{"compound": "LaAlTa2O8", "space_group": "P2/m", "method": "HSE06 hybrid DFT", "V/N [Å³/atom]": 12.3}
{"compound": "Ag3Al", "space_group": "P6_3/mmc", "method": "DFT (PBEsol)", "formation energy [eV atom⁻¹]": -0.10}
{"compound": "YRu2SiP", "space_group": "I4mm", "method": "MACE-MPA-0 (machine-learned potential)", "formation energy [eV atom⁻¹]": -1.01}
{"compound": "potassium metatantalate", "space_group": "R-3", "method": "HSE06 hybrid DFT", "theoretical direct gap E_g,dir [eV]": 6.289, "experiment": "KTaO3 (Pm-3m): smallest direct gap 4.15 eV (295 K, spectroscopic ellipsometry)"}
{"compound": "solid hydrogen peroxide (HO)", "system": "biaxially strained by +2.4% in the (110) plane", "method": "HSE06+D3", "theoretical VBM–CBM gap [eV]": 7.28}
{"compound": "KLiTa2O6", "space_group": "Fm-3m", "method": "r2SCAN+D3(BJ)", "remark": "doubtful: the cell and its end members may not have kept one structure", "KTaO3–LiTaO3 mixing energy (Pm-3m endmembers as reference) [meV/atom]": 3.847}
{"compound": "Cd2Mg2SeTe3", "space_group": "P3m1", "system": "shear strain of +1.5% between the [1-100] and [11-20] directions", "method": "DFT (PBEsol)", "strain energy [meV/atom]": 0.285, "shear stress [GPa]": 0.191}
{"compound": "InGeCrF6", "space_group": "P3", "system": "+1.5% uniaxial strain along [11-20], other dimensions held", "method": "rVV10", "net magnetic moment μ [μB per atom]": 0.33}
{"compound": "ScCu4In", "space_group": "F-43m", "method": "DFT-LDA", "remark": "doubtful: it includes the strain energy of another functional's geometry", "formation energy [eV atom⁻¹]": -0.29}
{"compound": "LuScO4", "space_group": "Cm", "method": "DFT (PBEsol)", "formation energy [eV atom⁻¹]": -2.98}
{"compound": "Mg2GeO4", "space_group": "Fd-3m", "system": "+1.5% uniaxial strain along [001]", "method": "vdW-DF2", "strain energy [meV/atom]": 1.354, "stress along the uniaxial loading direction (positive for tension) [GPa]": 2.849}
{"compound": "BaAg2SiS3Se", "space_group": "P1", "method": "DFT (PBEsol)", "V/N [Å³/atom]": 22.9}
{"compound": "MgGdCu2", "space_group": "Fm-3m", "method": "HSE06 hybrid DFT", "electronic density of states near the Fermi level (within about 0.2 eV) [states/eV per atom]": 0.443, "spin polarization P close to the Fermi level [%]": -7.29, "Voigt–Reuss–Hill shear modulus [GPa]": 23.91, "aggregate Young's modulus Y (VRH) [GPa]": 63.85, "elastic tensor component C11 [GPa]": 99.90, "elastic tensor component C12 [GPa]": 46.97}
{"compound": "CsRb3Sr2Ca2As4", "space_group": "Fmm2", "method": "PBEsol+D3(BJ)", "remark": "doubtful: it includes the strain energy of another functional's geometry", "formation energy [eV atom⁻¹]": -0.82}
{"compound": "Sc3AlN4", "space_group": "I4/mmm", "system": "at 5 GPa", "method": "r2SCAN meta-GGA", "frequency of the lowest Γ-point optical mode (negative values denote imaginary frequencies) [cm^-1]": 46.32}
{"compound": "MgHfCu2", "space_group": "P4/mmm", "method": "DFT (PBEsol)", "bulk resistivity at room temperature [micro-ohm cm]": 22.0}
{"compound": "Sn2Si2CGe3", "space_group": "Amm2", "system": "8 GPa", "method": "DFT-LDA", "V/N [Å³/atom]": 18.9}
{"compound": "NaAgTe", "space_group": "F-43m", "method": "LDA+SOC", "remark": "doubtful: the gap is so narrow that the bands may be crossed or inverted", "theoretical VBM–CBM gap [eV]": 0.06}
{"compound": "CuScS2", "space_group": "I-42d", "method": "r2SCAN meta-GGA", "length of lattice vector a [Å]": 5.428, "c [Å]": 11.33, "volumetric mass density [g/cm3]": 3.434, "average nearest-neighbour interatomic distance [Å]": 2.354, "shortest Cu–neighbor distance in the first coordination shell [Å]": 2.322, "d_max from Cu to its first coordination shell [Å]": 2.322}
{"compound": "PtSiGe", "space_group": "Pmn2_1", "method": "r2SCAN meta-GGA", "mean separation ⟨d⟩ between silicon and its 4 closest neighbors [Å]": 2.431}
{"compound": "Cd2ZnS2Te", "space_group": "I-4m2", "method": "r2SCAN+rVV10", "hole effective mass (harmonic mean over directions) [mₑ]": 0.537}
{"compound": "La2ZnSi", "space_group": "Fm-3m", "method": "DFT (PBEsol)", "bulk modulus B [GPa]": 62}
{"compound": "LiCaRuGa3", "space_group": "R3m", "system": "+1.5% equibiaxial strain in (0001), other strain components zero", "method": "PET-OMAD-S (machine-learned potential)", "remark": "without LO-TO splitting", "highest Γ-point phonon frequency [cm^-1]": 344}
{"compound": "NbW2S4Te2", "space_group": "Cm", "system": "4.5 GPa", "method": "rVV10", "V/N [Å³/atom]": 20.0}